DFT results

[GGA-PBEsol] (110) body-centered cubic molybdenum surface, film thickness 11.1 Å: E_vac − EF = 4.61 eV [experiment: work function = 4.95 eV ((110) face)]
[DFT-LDA] (110) ScAlN2 surface (P4/mmm), film thickness 12.8 Å: calculated band gap = 1.11 eV
[PBE+U] titanium orthosilicate (Cmmm): calculated minimum direct band gap = 1.522 eV
[GGA-PBE] HfZrN2 (P-6m2): density of electronic states g(E) within roughly 0.4 eV on either side of the Fermi level = 0.244 states/eV per atom
[r2SCAN+rVV10] GaAl3B2AsP5 (Cm): reciprocal of the direction-averaged inverse hole effective mass = 0.331 m_e
[r²SCAN] TiTaAl4 (Amm2): lattice constant a = 3.980 Å, unit cell dimension b = 3.911 Å, c-axis length = 12.16 Å
[WC] (101) Sr-122 surface (I4/mmm), film thickness 7.5 Å (remark: doubtful: it includes the strain energy of another functional's geometry): γ_surf = 1.32 J/m²
[r²SCAN] MnFePt6 (Fm-3m) (remark: not the ground state): calculated band gap = 0.00 eV
[AM05] Al2Cu (P-3m1): density of electronic states g(E) within roughly 0.4 eV on either side of the Fermi level = 0.278 states/eV per atom
[vdW-DF-C09] (001) rutile hafnium oxide surface, film thickness 4.9 Å (remark: doubtful: it includes the strain energy of another functional's geometry): γ_surf = 2.62 J/m²
[GGA-PBE] D011 nickel trialuminide, Ga-for-Al substitution (Ga(Al)) (9-fold site), dopant: Ga, 8.33%: density of electronic states g(E) within roughly 0.4 eV on either side of the Fermi level = 0.285 states/eV per atom
[PBE+D3] (11-20) HgZnTe2 surface (R3m), film thickness 6.7 Å (remark: doubtful: it includes the strain energy of another functional's geometry): γ_surf = 0.33 J/m²
[HSE] BN (P-6m2): calculated band gap = 5.67 eV [experiment: optical gap = 6.04 eV (deep-UV cryogenic micro-photoluminescence of the exciton)]
[GGA-PBEsol] 3C-silicon carbide: longitudinal wave velocity of the polycrystalline aggregate = 12.13 km/s, transverse sound velocity vt of the polycrystalline aggregate = 7.692 km/s, θD from elastic constants = 1154 K [experiment: longitudinal speed of sound = 11.2 km/s (cubic), Debye temperature = 1200 K (3C); SiC (phase not stated): transverse speed of sound = 7.3 km/s]
[GGA-PBEsol] NaAuPb (Fmmm): lowest optical-branch frequency at the BZ center (negative for an imaginary mode) = 29.24 cm⁻¹
[LDA (VWN)] GaSb (I-4m2), (100) surface, 8.2 Å film: density of electronic states g(E) within roughly 0.2 eV on either side of the Fermi level = 0.443 states/eV per atom
[HSE06@PBE] silicon disulfide (P4_2/nmc): calculated band gap = 2.62 eV
[GGA-PBE] ScInN2 (P2/m): effective mass of electrons = 0.45 m_e
[GGA-PBEsol] Au (Im-3m): density of electronic states g(E) within roughly 0.2 eV on either side of the Fermi level = 0.295 states/eV per atom, avg. Fermi velocity vF = 13.63 10⁵ m/s
[HSEsol] (010) zirconium titanate surface (P2_1/m), film thickness 7.7 Å: IP = 8.50 eV
[GGA-PBEsol] (010) In2Al3PAs4 surface (Imm2), film thickness 4.1 Å: IP = 5.28 eV
[GGA-PBEsol] Au2Bi (Fd-3m), Cd substituting for Au, 25% Cd: density of electronic states g(E) within roughly 0.4 eV on either side of the Fermi level = 0.326 states/eV per atom
[DFT-LDA] MgInAl2Si2 (Pmn21): bulk modulus B0 = 68 GPa
[rev-vdW-DF2] WTeS (C2/m): reciprocal of the direction-averaged inverse hole effective mass = 1.027 m_e
[GGA-PBE] (100) TiTaN surface (Cmmm), film thickness 3.5 Å: E_vac − EF = 3.59 eV
[GGA-PBEsol] rh-indium oxide, Ga-for-In substitution (Ga(In)), substituted fraction x = 1/12: substitution energy = -0.44 eV
[r²SCAN] (0001) β-tin nitride surface, film thickness 3.5 Å: IP = 6.30 eV [experiment: Sn3N4 (Fd-3m): ionisation energy = 5.9 eV (film)]
[GGA-PBEsol] (110) Ta2W2Mo3 surface (C2/m), film thickness 13.1 Å: γ_surf = 3.56 J/m²
[GGA-PBE] (0001) rhenium surface (P6_3/mmc), film thickness 15.7 Å: density of electronic states g(E) within roughly 0.2 eV on either side of the Fermi level = 0.648 states/eV per atom
[PBE+D3(BJ)] alpha′-Ag3In (remark: doubtful): density of electronic states g(E) within roughly 0.4 eV on either side of the Fermi level = 0.338 states/eV per atom
[Stillinger-Weber (force field)] ZnCd3Se2STe (Pm): mean atomic volume = 27.0 A^3/atom
[GGA-PBE] PdNi (Pmmn): density of electronic states g(E) within roughly 0.2 eV on either side of the Fermi level = 1.617 states/eV per atom, spin polarization P close to the Fermi level = -81.17 %, largest atomic spin magnetic moment = 0.864 μ_B, GH = 57.73 GPa, Young's modulus (Voigt–Reuss–Hill average) = 155.9 GPa, Poisson's ratio (Voigt–Reuss–Hill average) = 0.351